Computed values

1. GdOBr (space group P4/nmm, #129): HSE06 hybrid DFT magnetic moment 2.3 μ_B/atom
2. hcp Co, shear strain of +1.5% between the [1-100] and [0001] directions: r2SCAN meta-GGA magnetic moment 1.7 μ_B/atom; vs measured: unstrained Co (P63/mmc): saturation moment per atom = 1.7 μB (bulk)
3. Gd2Ir3Ga (space group R-3m, #166): PBEsol+U magnetic moment 2.4 μ_B/atom
4. ordered FeTaTe2.5Se0.5 (space group Pm, #6): r2SCAN+D3(BJ) magnetic moment 0.5 μ_B/atom
5. FePt2Ni (space group P4/mmm, #123), uniaxial [001] strain of -1.5%: r2SCAN+rVV10 magnetic moment 1.3 μ_B/atom
6. ordered FrMnBr0.5Cl2.5 (space group Amm2, #38), uniaxial [100] strain of +0.8%: r2SCAN meta-GGA (remark: not the ground state) magnetic moment 1.0 μ_B/atom
7. Ni4N (space group Pm-3m, #221), (001)-plane biaxial strain: +2.4%: DFT-LDA magnetic moment 0.3 μ_B/atom
8. ordered Cd1.5Hg0.5MnTe3 (space group P3m1, #156), in the unit cell of Cd3HgZn2Te6: CAM-B3LYP magnetic moment 0.8 μ_B/atom
9. ErCoZn (space group Imma, #74): GGA-PBEsol magnetic moment 1.0 μ_B/atom
10. Mg3VO4 (space group P2/c, #13), (100)-plane biaxial strain: -3.6%: r2SCAN+rVV10 magnetic moment 0.0 μ_B/atom
11. Ir2Ni (space group P-3m1, #164): r2SCAN meta-GGA magnetic moment 0.2 μ_B/atom
12. ReFeCo (space group P3m1, #156): GGA-PBEsol magnetic moment 1.0 μ_B/atom
13. Co8N (space group Fm-3m, #225): PBEsol+SOC magnetic moment 1.3 μ_B/atom
14. CoMoN2 (space group P63/mmc, #194), in the unit cell of CdMoN2: HSE06 hybrid DFT magnetic moment 0.8 μ_B/atom
15. Hf4V2CN (space group P-3m1, #164): r2SCAN meta-GGA magnetic moment 0.5 μ_B/atom
16. V2CdCl6 (space group C2/m, #12): GGA-PBEsol (remark: not the ground state) magnetic moment 0.7 μ_B/atom
17. CrFeCoSi (space group F-43m, #216): r2SCAN meta-GGA (remark: doubtful) magnetic moment 0.7 μ_B/atom; vs measured: CrFeCoSi (alloy, Fm-3m): saturation moment per atom = 0.705 μB (saturation magnetization)
18. Ag2MnPbTe4 (space group I-42m, #121): GGA-PBEsol magnetic moment 0.4 μ_B/atom
19. ScSbNi2O6 (space group R3, #146), (11-20)-plane biaxial strain: -0.5%: r2SCAN+rVV10 (remark: not the ground state) magnetic moment 0.4 μ_B/atom
20. MnRh2Si (space group Fm-3m, #225): GGA-PBEsol magnetic moment 1.2 μ_B/atom
21. GdVO4 (space group P4/nbm, #125), uniaxial [110] strain of -1%: GGA-PBEsol magnetic moment 1.2 μ_B/atom
22. Ni5AuAg2 (space group Fmm2, #42): AM05 magnetic moment 0.2 μ_B/atom
23. Na2MoF5 (space group P4/mmm): WC (remark: not the ground state) magnetic moment 0.4 μ_B/atom
24. D019 Fe3Ga (space group P63/mmc, #194), (10-10)-plane biaxial strain: +0.8%: MS-B86bl magnetic moment 1.8 μ_B/atom